DFT results

DFT-PBE run on cassiterite (SnO2), -1% biaxial strain in the (001) plane finished: volume = 12.5 Å³ per atom [expt.: unstrained SnO2 (P42/mnm): volume = 11.92 Å³/atom (diffraction)]
LAK run on Al1 N3 Sc1 Y1 in P3m1, trigonal finished: volume = 11.6 Å³ per atom
PET-OMat-S (machine-learned potential) run on dolomite (CaMgC2O6), -3% biaxial strain in the (0001) plane finished: volume = 10.7 Å³ per atom [expt.: unstrained CaMgC2O6 (R-3): volume = 10.69 Å³/atom (diffraction)]
DFT-PBEsol run on La1 P1 in P6_3/mmc, hexagonal finished: density of states within about 0.2 eV of the Fermi level = 0.136 states/eV per atom, shear modulus (Hill average) = 36.46 GPa, Young's modulus (Hill average) = 93.51 GPa, elastic constant C11 = 114.1 GPa, elastic constant C12 = 53.03 GPa, elastic constant C13 = 39.10 GPa